Simulation summary

At the r2SCAN+rVV10 level, trigonal caesium bismuth bromide shows an atomic volume of 37.8 Å³/atom. In the lab, it shows a volume of 38.79 Å³/atom (diffraction).

According to DFT (PBE), C15 Laves phase BaPd₂(111) (different surface termination) has a surface formation energy of 0.74 J m⁻².

At the VASP (PBEsol with hybrid band edges) level, Si, doped with 10^20.11 cm⁻³ Ga, grown at 600 °C shows a log10 of the p-type carrier density in 1/cm³ of 20.09, a log10 of the compensating charge density in cm⁻³ of 18.29 and a log10 of the solid solubility limit in atoms/cm³ of 18.55.

At the DFT (PBE) level, Ni₂B₂O in I4/mmm, no. 139 shows a net magnetic moment μ of 0.00 μ_B/atom.

According to VASP (PBEsol with hybrid band edges), GaAs doped to 10^18 cm⁻³ with beryllium, grown at 1000 °C in 10^−3.5 bar of hydrogen with the anion chemical potential a fraction 0.5 of the way from the anion-poor to the anion-rich limit, and subsequently annealed at 350 °C (remark: in holes, at the solubility limit) has a log10 of the doping limit in cm⁻³ of 20.23.

At the r2SCAN meta-GGA level, V₃AsN in Cmcm, no. 63 shows a net magnetic moment μ of 0.00 μ_B/atom.

At the r2SCAN meta-GGA level, PaB2P2N7 in Pmn21 shows an atomic volume of 9.2 Å³/atom.

At the VASP (PBEsol with hybrid band edges) level, a crystal of SnSe grown at anion share 1 and a temperature of 700 °C, with lithium doping of 10^20.3 per cm³ shows a log10 of the p-type carrier density in 1/cm³ of 20.29, an acceptor level E_A of 0.00087 eV and a dopant supersaturation of 0.0276 eV.

According to r2SCAN meta-GGA, Y₂BiO₂(103) in I4/mmm, no. 139 has a work function of 3.56 eV.

According to r2SCAN meta-GGA, PbCu₂SiS₄ in I-42m, no. 121 has a net magnetic moment μ of 0.00 μ_B/atom.

According to HSE06 hybrid DFT, lithium alanate in I4₁/a, no. 88 has a calculated bandgap energy of 5.02 eV.

At the r2SCAN meta-GGA level, KMg2InCl6 in P4/mmm shows an electronic dielectric permittivity ε_el (r2SCAN meta-GGA) of 3.19.

At the r2SCAN meta-GGA level, EuGa₂Al₂ in I4/mmm, no. 139 shows a largest site-resolved magnetic moment of 6.84 Bohr magnetons, a spontaneous magnetization of 0.82 T, a modulus of the electron spin polarization P(E_F) of 25 % and an energy of the lowest non-ferromagnetic order relative to the ferromagnetic state of 16 meV per magnetic atom. In experiments on it, the saturation moment per atom is 1.4 μB (tetragonal ordered BaAl4-type, Al on 4d and Ga on 4e, single crystal, 1.8 K, magnetisation isotherms up to 7 T).

At the r2SCAN+rVV10 level, K3SbI in C2/m shows a net magnetic moment μ of 0.00 μ_B/atom.

At the r2SCAN+rVV10 level, KCaPO₄ in P3m1, no. 156 shows a net magnetic moment μ of 0.00 μ_B/atom.

At the r2SCAN+rVV10 level, MgTeO₄ in P2₁/c, no. 14 shows an atomic volume of 11.1 Å³/atom.